First-principles data

crystal & space group & experimental value & functional & calculated band gap [eV] \\
\hline
MgBaSi & Pnma & - & HSE06 hybrid DFT & 0.41 \\
γ-LiBO2 & - & LiBO2 (P21/c): optical gap = 7.56 eV (vacuum-UV transmission cutoff) & r2SCANh & 9.06 \\
Cd2TeS & P-4m2 & - & DD-r2SCANH with spin-orbit coupling & 1.50 \\
TiPb15O17 & Pmm2 & - & DD-r2SCANH with spin-orbit coupling & 2.35 \\
P2TeSe2 & C2/m & - & HSE06 hybrid DFT & 0.88 \\
Cd2OSe & I-42d & - & QSGW & 1.59 \\
Tl2SeBr6 & I4/m & - & HSEsol & 2.41 \\
Sb4Te3S3 & Pmc2_1 & - & HSE06+D3 & 1.22 \\